Formula; Symmetry; Case; Theory; Remark; Result; experimental value
cubic Fe (elemental iron); Fm-3m, No. 225; (111) facet, 3.9-Å-thick slab; DFT-PBE; doubtful; vacuum work function 5.06 eV; Fe (Im-3m): work function 4.81 eV ((111) face)
trigonal InGaNAs; P3m1, No. 156; (11-20) facet, 7.1-Å-thick slab; DFT (LDA); -; E_surf 0.03 J m⁻²; -
cubic MnPtSb; F-43m, No. 216; -; PET-OMat-S (machine-learned potential); -; cell volume per atom 20.1 Å³ per atom; volume 19.81 Å³/atom (diffraction)
tetragonal InAl2As3; I-4m2, No. 119; -; DFT-PBEsol; -; computed E_gap 0.99 eV; -